First-principles data

PET-OMat-S (machine-learned potential) run on monoclinic Ni₃IrGeSi₃ (Pm, no. 6) finished: ΔEf = -0.47 eV atom⁻¹
PET-OMat-S+D3(BJ) (machine-learned potential) run on rhombohedral ordered Sc₀.₅Ga₀.₅N (R3̄m, no. 166) finished: ΔEf = -1.14 eV atom⁻¹
GFN1-xTB (tight binding) run on ordered W₀.₅Mo₀.₅S₂, ultrathin sheet, uniaxial strain of +3% in the sheet plane, transverse to the shortest primitive vector (remark: without LO-TO splitting) finished: highest Γ-point phonon frequency = 426 cm^-1
PBE run on monoclinic ordered Ge₀.₁₈₇₅Si₀.₈₁₂₅ (Cm, no. 8), (001) in-plane biaxial strain of +1.6% finished: longest Ge bond length in the first coordination shell = 2.507 Å, strain along the (001) plane normal = -0.927 %
RPBE run on tetragonal SrLi₄Se₂I₂ (P4/mmm, no. 123) finished: conduction-band effective mass = 0.55 mₑ
SevenNet-l3i5+D3(BJ) (machine-learned potential) run on tetragonal NaRbHI (P4mm, no. 99) finished: C11 = 30.30 GPa, C12 = 9.79 GPa, C13 = 2.91 GPa, C33 = 23.26 GPa, C44 = -0.02 GPa
WC run on TiSSe, ultrathin sheet finished: DOS within ~0.2 eV of EF = 0.264 states/eV per atom
bond-order (force field) run on orthorhombic Cd₃Se₂Te (Cmc2₁, no. 36), (010) in-plane biaxial strain of +1% finished: atomic volume = 29.9 Å³/atom
rev-vdW-DF2 run on trigonal MoWS₃Se (P3m1, no. 156) finished: atomic volume = 18.5 Å³/atom
PET-OMat-S (machine-learned potential) run on monoclinic PdCoGeSi (P2₁, no. 4) (remark: without LO-TO splitting) finished: highest Γ-point phonon frequency = 367 cm^-1
LDA+SOC run on trigonal Pt₃SSe₅ (P3m1, no. 156) finished: DOS within ~0.2 eV of EF = 0.234 states/eV per atom
PBE run on Co3NiAl2 (Amm2) (remark: doubtful: it includes the strain energy of another functional's geometry) finished: ΔEf = -0.31 eV atom⁻¹
PBE+D3(BJ) run on HfSnSe4 (C2/m), +1.2% biaxial strain in the (100) plane finished: lattice parameter a = 13.89 Å, cell parameter along the b axis = 3.816 Å, lattice constant c = 13.31 Å, ρ_calc = 6.641 g/cm³, nearest-neighbor distance averaged over all atoms = 2.681 Å, shortest Sn–X distance (X in the first shell) = 2.708 Å
r2SCAN+D3(BJ) run on MgSiN2 (P3m1) finished: calculated lowest direct bandgap = 2.252 eV; vs measured: MgSiN2 (Pna21): smallest direct gap 6.35 eV (film, optical transmittance)
SevenNet-0 (machine-learned potential) run on CuAsC2O6 (R-3) (remark: without LO-TO splitting) finished: highest Γ-point phonon frequency = 1303 cm^-1
PBEsol run on orthorhombic CsCaI3 (Pnma) finished: atomic volume = 42.5 Å³/atom